* Hf-Mn-Co compound Hf₂MnCo₃ in P6₃/mmc, No. 194: TM (remark: not the ground state; doubtful: the result may owe much to the strain of another method's geometry) highest spin moment of any atom 2.309 μ_B
* Li2MnGeSe4 in I-42m, spins up-up-down: r2SCAN meta-GGA highest spin moment of any atom 4.317 μ_B, relative total energy (ferromagnetic start = 0) -5.175 meV per Mn atom
* cesium potassium molybdenum bromide CsKMoBr₆ in F4̄3m, No. 216, on the lattice of CsKUBr6: HISS highest spin moment of any atom 1.668 μ_B
* lanthanum nickel platinum oxide La₂NiPtO₆ in C2/m, No. 12, spins 120° spiral: HSE06 hybrid DFT highest spin moment of any atom 1.675 μ_B
* BeMn3Te4 in P-4m2: r2SCAN meta-GGA (remark: not the ground state) highest spin moment of any atom 4.471 μ_B
* tantalum vanadium molybdenum oxide TaV₂MoO₆ in R3, No. 146, +0.8% biaxial strain in the (0001) plane: DFT (PBEsol) highest spin moment of any atom 1.354 μ_B
* Cu2MnGeS4 in I-42m, -1% biaxial strain in the (001) plane: HSE06 hybrid DFT highest spin moment of any atom 4.434 μ_B [experiment: unstrained Cu2MnGeS4 (Pmn21): ordered moment = 4.3 μB (for Mn, neutron diffraction)]
* Fe₂P₂O₇ in P2₁/c, No. 14: DFT (PBEsol) highest spin moment of any atom 3.607 μ_B
* vanadium zirconium sulfide VZrS₄ in I4̄, No. 82: HSE06 hybrid DFT highest spin moment of any atom 1.054 μ_B
* Cu2Cr3SbSe8 in R-3m, spins up-up-down: AM05 highest spin moment of any atom 2.935 μ_B, E − E(FM start) 60.09 meV per Cr atom
* LaNiO6Cl in P312: PBEsol+SOC (remark: not the ground state) highest spin moment of any atom 1.467 μ_B, maximum absolute local orbital moment 0.117 μ_B
* cadmium cobalt fluoride CdCoF₅ in Immm, No. 71, spins alternating (001) planes: SCAN highest spin moment of any atom 3.260 μ_B
* CuFeCl₃I in P1, No. 1: r2SCAN meta-GGA (remark: not the ground state) highest spin moment of any atom 3.757 μ_B
* Mg₂MnIBr₅ in Cm, No. 8, spins alternating (001) planes: HSE06 hybrid DFT highest spin moment of any atom 4.555 μ_B
* NiSeO3 in Pnma: TM (remark: not the ground state) highest spin moment of any atom 1.659 μ_B [experiment: ordered moment = 2.11 μB (for Ni, 2.3 K, neutron powder diffraction)]
* magnesium vanadium oxide MgV₂O₅ in Cmcm, No. 63, -1.2% uniaxial strain along [001]: vdW-DF-cx highest spin moment of any atom 0.989 μ_B
* double perovskite Ca₂MnWO₆: HSE06 hybrid DFT highest spin moment of any atom 4.514 μ_B [experiment: ordered moment = 4.91 μB (for Mn, 1.9 K, neutron powder diffraction)]
* lanthanum iron aluminum oxide La₂FeAlO₆ in C2/m, No. 12, +1% biaxial strain in the (001) plane: optB88-vdW highest spin moment of any atom 3.916 μ_B
* magnesium molybdenum fluoride MgMoF₆ in P3̄1c, No. 163: HSE12s highest spin moment of any atom 1.316 μ_B
* SrB2MnO6 in R-3, spins up-up-down: DFT (PBEsol) highest spin moment of any atom 2.715 μ_B, relative total energy (ferromagnetic start = 0) 5.139 meV per Mn atom
* rubidium magnesium chromium chloride RbMgCrCl₆ in P312, No. 149, spins alternating (10-11) planes: HSE06 hybrid DFT highest spin moment of any atom 2.959 μ_B
* tantalum niobium vanadium oxide TaNbVO₆ in Cm, No. 8, spins up-up-down: DFT (PBEsol) highest spin moment of any atom 2.411 μ_B, energy relative to the ferromagnetically initialized solution 5.764 meV per V atom
* Sc-Co-Pt compound Sc₃CoPt₂ in P4/mmm, No. 123, at 8 GPa: DFT (PBEsol) (remark: doubtful) highest spin moment of any atom 0.423 μ_B
* BaLaMnRuO₆ in I4̄, No. 82: mBEEF highest spin moment of any atom 3.676 μ_B
* cesium manganese bromide CsMnBr₃ in P6₃/mmc, No. 194: HSE06 hybrid DFT (remark: not the ground state) highest spin moment of any atom 4.618 μ_B [experiment: ordered moment = 3.3 μB (for Mn, extrapolated to 0 K, by neutron scattering)]
* chromium tantalum niobium nitride CrTaNbN₃ in P3m1, No. 156: HSE06 hybrid DFT highest spin moment of any atom 2.559 μ_B
* SrCu₃Ge₄O₁₂ in Im3̄, No. 204, +1% biaxial strain in the (001) plane: r2SCAN meta-GGA highest spin moment of any atom 0.664 μ_B, ΔE vs. the undeformed cell 2.436 meV atom⁻¹, average in-plane normal stress (+ tensile, − compressive) 4.442 GPa
* cadmium chromium aluminum oxide Cd₂CrAl₃O₈ in R3̄m, No. 166: HSE06 hybrid DFT highest spin moment of any atom 2.910 μ_B
* EuFCl in P4/nmm: PBEsol+D3(BJ) highest spin moment of any atom 6.992 μ_B
* lanthanum ruthenium iron oxide LaRu₂FeO₆ in R3, No. 146, -1.2% biaxial strain in the (0001) plane: HSE06 hybrid DFT (remark: doubtful) highest spin moment of any atom 4.110 μ_B
* copper vanadium oxide CuV₂O₆ in P1̄, No. 2, -2.4% biaxial strain in the (001) plane: optB86b-vdW+U highest spin moment of any atom 0.702 μ_B [experiment: unstrained CuV2O6 (triclinic, P-1): ordered moment = 0.72 μB (for Cu, 0 K, powder neutron diffraction with NMR extrapolation)]
* barium chromium oxide Ba₃Cr₂O₈ in R3̄m, No. 166, +0.75% biaxial strain in the (10-10) plane: HSE06 hybrid DFT highest spin moment of any atom 0.772 μ_B